Computed values

MACE-MPA-0 (machine-learned potential) predicts that CoAg2Cu (space group P4mm) has a shear modulus (Hill average) of 39.96 GPa, a Young's modulus (Hill average) of 106.8 GPa, an elastic constant C11 of 184.8 GPa, an elastic constant C12 of 56.98 GPa, an elastic constant C13 of 94.48 GPa and an elastic constant C33 of 124.5 GPa. PBE gives face-centered cubic Pd a shear modulus (Hill average) of 41.51 GPa, a Young's modulus (Hill average) of 115.1 GPa, an elastic constant C11 of 198.5 GPa, an elastic constant C12 of 153.9 GPa, an elastic constant C44 of 62.80 GPa and a Poisson's ratio (Hill average) of 0.386. In the lab, it shows a shear modulus of 46.15 GPa (cubic, 298 K), a Young's modulus of 121 GPa (isotropic mean value), a C11 of 227.1 GPa (cubic, single crystal), a C12 of 176.1 GPa (0 K, low-temperature limit), a C44 of 71.7 GPa (single crystal, 300 K, adiabatic) and a Poisson's ratio of 0.39 (fcc). PET-OMat-S (machine-learned potential) gives Fe2Co5 (space group C2/m) a shear modulus (Hill average) of 62.71 GPa, a Young's modulus (Hill average) of 168.0 GPa, a Poisson's ratio (Hill average) of 0.340, a longitudinal speed of sound in a polycrystal of 5.460 km/s, a transverse speed of sound in a polycrystal of 2.689 km/s and an elastic Debye temperature of 402.8 K. PET-OMat-S (machine-learned potential) gives ScGa2Al3N6 (space group C2/m) a shear modulus (Hill average) of 150.9 GPa, a Young's modulus (Hill average) of 368.1 GPa, a highest zone-centre vibration of the computed cell of 690.7 cm⁻¹ and an energy of mixing from ScAlN2 and GaAlN2 in the R-3m structure of 3.644 meV/atom. PBEsol predicts that cubic BaSrZrTiO6 (space group F-43m, #216) has a shear modulus (Hill average) of 100.6 GPa, a Young's modulus (Hill average) of 252.9 GPa, a highest zone-centre vibration of the computed cell of 809.9 cm⁻¹, a Poisson's ratio (Hill average) of 0.257, a longitudinal speed of sound in a polycrystal of 7.293 km/s and a transverse speed of sound in a polycrystal of 4.174 km/s. PET-OMat-S (machine-learned potential) predicts that tetragonal Hf2Zr4Ni3Pt3Ge6 (space group P-4m2, #115) has a shear modulus (Hill average) of 66.68 GPa, a Young's modulus (Hill average) of 171.6 GPa, an elastic constant C11 of 218.9 GPa, an elastic constant C12 of 77.07 GPa, an elastic constant C13 of 97.92 GPa and an elastic constant C33 of 224.7 GPa. PBEsol gives monoclinic Mg2ZnCd3O6 (space group Cm, #8) a shear modulus (Hill average) of 26.96 GPa, a Young's modulus (Hill average) of 74.85 GPa, a highest zone-centre vibration of the computed cell of 566.0 cm⁻¹, an energy of mixing from MgZn2O3 and MgCd2O3 in the P3m1 structure of 7.477 meV/atom, a Poisson's ratio (Hill average) of 0.388 and a longitudinal speed of sound in a polycrystal of 5.195 km/s. GFN1-xTB (tight binding) gives Al2AsP (space group P-4m2) a shear modulus (Hill average) of 33.43 GPa, a Young's modulus (Hill average) of 86.36 GPa, an energy of mixing from AlAs and AlP in the F-43m structure of -28.20 meV/atom, a Poisson's ratio (Hill average) of 0.292, a longitudinal speed of sound in a polycrystal of 6.061 km/s and a transverse speed of sound in a polycrystal of 3.287 km/s. PBE predicts that YAlO3 (space group R32) has a shear modulus (Hill average) of 73.78 GPa, a Young's modulus (Hill average) of 193.6 GPa, an elastic constant C11 of 303.5 GPa, an elastic constant C12 of 144.9 GPa, an elastic constant C13 of 111.9 GPa and an elastic constant C33 of 225.1 GPa. SevenNet-0 (machine-learned potential) predicts that tetragonal LaSi2NbO8 (space group I-4m2, #119) has a shear modulus (Hill average) of 53.69 GPa, a Young's modulus (Hill average) of 145.7 GPa, an elastic constant C11 of 286.0 GPa, an elastic constant C12 of 65.59 GPa, an elastic constant C13 of 122.4 GPa and an elastic constant C33 of 363.4 GPa. PET-MAD-S 1.6 (machine-learned potential) gives Sc3Al2N5 (space group Immm) a shear modulus (Hill average) of 169.4 GPa, a Young's modulus (Hill average) of 403.0 GPa, a highest zone-centre vibration of the computed cell of 741.8 cm⁻¹, a Poisson's ratio (Hill average) of 0.190, a longitudinal speed of sound in a polycrystal of 10.19 km/s and a transverse speed of sound in a polycrystal of 6.309 km/s. EAM (force field) predicts that tetragonal PdNi3 (space group P4/mmm, #123) has a shear modulus (Hill average) of 60.68 GPa, a Young's modulus (Hill average) of 161.2 GPa, an elastic constant C11 of 259.7 GPa, an elastic constant C12 of 81.53 GPa, an elastic constant C13 of 134.3 GPa and an elastic constant C33 of 188.2 GPa. MACE-MPA-0 (machine-learned potential) predicts that monoclinic Ti2PtNiSi2 (space group P2_1/m, #11) has a shear modulus (Hill average) of 90.73 GPa and a Young's modulus (Hill average) of 232.9 GPa. PBE predicts that Sn2GeSi (space group R3m) has a shear modulus (Hill average) of 32.12 GPa, a Young's modulus (Hill average) of 79.28 GPa, an elastic constant C11 of 97.53 GPa, an elastic constant C12 of 29.55 GPa, an elastic constant C13 of 22.08 GPa and an elastic constant C33 of 104.9 GPa. PET-OMAD-S (machine-learned potential) gives TiWAlSn3 (space group Cc) a shear modulus (Hill average) of 48.46 GPa, a Young's modulus (Hill average) of 125.9 GPa, a highest zone-centre vibration of the computed cell of 310.0 cm⁻¹, a Poisson's ratio (Hill average) of 0.299, a longitudinal speed of sound in a polycrystal of 4.465 km/s and a transverse speed of sound in a polycrystal of 2.390 km/s. MACE-MPA-0 (machine-learned potential) predicts that trigonal CoCu (space group P-3m1, #164) has a shear modulus (Hill average) of 62.97 GPa, a Young's modulus (Hill average) of 166.8 GPa, an elastic constant C11 of 261.4 GPa, an elastic constant C12 of 136.0 GPa, an elastic constant C13 of 87.11 GPa and an elastic constant C33 of 284.4 GPa. PBE gives zinc-blende GaP (space group F-43m, #216) a shear modulus (Hill average) of 52.01 GPa, a Young's modulus (Hill average) of 127.6 GPa, an elastic constant C11 of 128.0 GPa, an elastic constant C12 of 52.80 GPa, an elastic constant C44 of 64.63 GPa and a Poisson's ratio (Hill average) of 0.227. In the lab, it shows a shear modulus of 56 GPa (polycrystal, 298 K), a Young's modulus of 140 GPa, a C11 of 140.5 GPa (298 K), a C12 of 65.2 GPa (zinc blende), a C44 of 70.47 GPa (single crystal, 300 K) and a Poisson's ratio of 0.31 (single crystal). MACE-MPA-0 (machine-learned potential) gives orthorhombic GdCo3Ni2 (space group Cmmm, #65) (remark: not the ground state) a shear modulus (Hill average) of 63.17 GPa, a Young's modulus (Hill average) of 167.0 GPa, a highest zone-centre vibration of the computed cell of 282.4 cm⁻¹, a Poisson's ratio (Hill average) of 0.322, a longitudinal speed of sound in a polycrystal of 5.164 km/s and a transverse speed of sound in a polycrystal of 2.647 km/s. PET-OMat-S (machine-learned potential) gives HfTi2N3 (space group P-3m1) a shear modulus (Hill average) of 147.2 GPa, a Young's modulus (Hill average) of 369.8 GPa, an elastic constant C11 of 433.9 GPa, an elastic constant C12 of 141.1 GPa, an elastic constant C13 of 174.6 GPa and an elastic constant C33 of 423.1 GPa. PBE gives cubic MgCdIn4O8 (space group F-43m, #216) a shear modulus (Hill average) of 50.13 GPa, a Young's modulus (Hill average) of 133.0 GPa, a highest zone-centre vibration of the computed cell of 589.0 cm⁻¹, an energy of mixing from MgIn2O4 and CdIn2O4 in the Fd-3m structure of 10.07 meV/atom, a Poisson's ratio (Hill average) of 0.327 and a longitudinal speed of sound in a polycrystal of 5.614 km/s. PET-OMat-S (machine-learned potential) predicts that monoclinic Pd3Ir2PtGe3 (space group Pm, #6) has a shear modulus (Hill average) of 41.65 GPa, a Young's modulus (Hill average) of 115.9 GPa, a highest zone-centre vibration of the computed cell of 251.3 cm⁻¹, an energy of mixing from PdPtGe and PdIrGe in the Pm structure of -20.61 meV/atom, a Poisson's ratio (Hill average) of 0.391 and a longitudinal speed of sound in a polycrystal of 4.180 km/s. PET-OMAD-S (machine-learned potential) gives monoclinic GaAl5As5P (space group Pm, #6) a shear modulus (Hill average) of 37.02 GPa, a Young's modulus (Hill average) of 94.23 GPa, a highest zone-centre vibration of the computed cell of 419.2 cm⁻¹ and an energy of mixing from GaAl5As6 and GaAl5P6 in the Pmm2 structure of 0.564 meV/atom. SevenNet-0+D3(BJ) (machine-learned potential) gives MgZnCl4 (space group C2/m) a shear modulus (Hill average) of 11.66 GPa and a Young's modulus (Hill average) of 29.78 GPa. PET-MAD-S 1.6 (machine-learned potential) predicts that monoclinic Zn3Cd5S4Se2Te2 (space group Cm, #8) has a shear modulus (Hill average) of 19.08 GPa, a Young's modulus (Hill average) of 51.16 GPa, a highest zone-centre vibration of the computed cell of 289.2 cm⁻¹, an energy of mixing from Cd4S2SeTe and Zn4S2SeTe in the Pm structure of 7.470 meV/atom, a Poisson's ratio (Hill average) of 0.340 and a longitudinal speed of sound in a polycrystal of 3.906 km/s. MACE-MPA-0 (machine-learned potential) predicts that TaNb3O8 (space group Cmmm) has a shear modulus (Hill average) of 75.43 GPa and a Young's modulus (Hill average) of 204.8 GPa. PET-OMat-S (machine-learned potential) gives monoclinic Mg2SiGeN4 (space group Pc, #7) a shear modulus (Hill average) of 94.59 GPa, a Young's modulus (Hill average) of 236.2 GPa, a highest zone-centre vibration of the computed cell of 853.2 cm⁻¹, an energy of mixing from MgGeN2 and MgSiN2 in the Pna21 structure of 2.953 meV/atom, a Poisson's ratio (Hill average) of 0.248 and a longitudinal speed of sound in a polycrystal of 8.715 km/s. MACE-MPA-0 (machine-learned potential) gives PdNiGeSi (space group Pmn21) a shear modulus (Hill average) of 53.80 GPa and a Young's modulus (Hill average) of 142.8 GPa. PET-OMAD-S (machine-learned potential) gives monoclinic SnGe3Si8 (space group C2, #5) a shear modulus (Hill average) of 43.62 GPa, a Young's modulus (Hill average) of 110.0 GPa, a highest zone-centre vibration of the computed cell of 465.4 cm⁻¹, an energy of mixing from GeSi2 and SnSi2 in the I-4m2 structure of 8.615 meV/atom, a Poisson's ratio (Hill average) of 0.261 and a Vickers hardness (empirical estimate) of 6.587 GPa. PBE+D3(BJ) predicts that Ti4N4Cl3Br (space group Fmm2) has a shear modulus (Hill average) of 34.23 GPa, a Young's modulus (Hill average) of 82.34 GPa and a Poisson's ratio (Hill average) of 0.203. SevenNet-0 (machine-learned potential) predicts that monoclinic In6SbAs4P (space group Cm, #8) has a shear modulus (Hill average) of 15.40 GPa, a Young's modulus (Hill average) of 41.05 GPa, a Poisson's ratio (Hill average) of 0.333, a Vickers hardness (empirical estimate) of 2.325 GPa, a longitudinal speed of sound in a polycrystal of 3.423 km/s and a transverse speed of sound in a polycrystal of 1.712 km/s. PET-MAD-S 1.6 (machine-learned potential) gives orthorhombic Hf2TiC3 (space group Cmmm, #65) a shear modulus (Hill average) of 177.3 GPa and a Young's modulus (Hill average) of 420.4 GPa. PET-OMat-S (machine-learned potential) gives RuPd2NiGe2 (space group P-4m2) a shear modulus (Hill average) of 37.23 GPa, a Young's modulus (Hill average) of 103.5 GPa, an elastic constant C11 of 177.9 GPa, an elastic constant C12 of 126.9 GPa, an elastic constant C13 of 143.1 GPa and an elastic constant C33 of 269.5 GPa.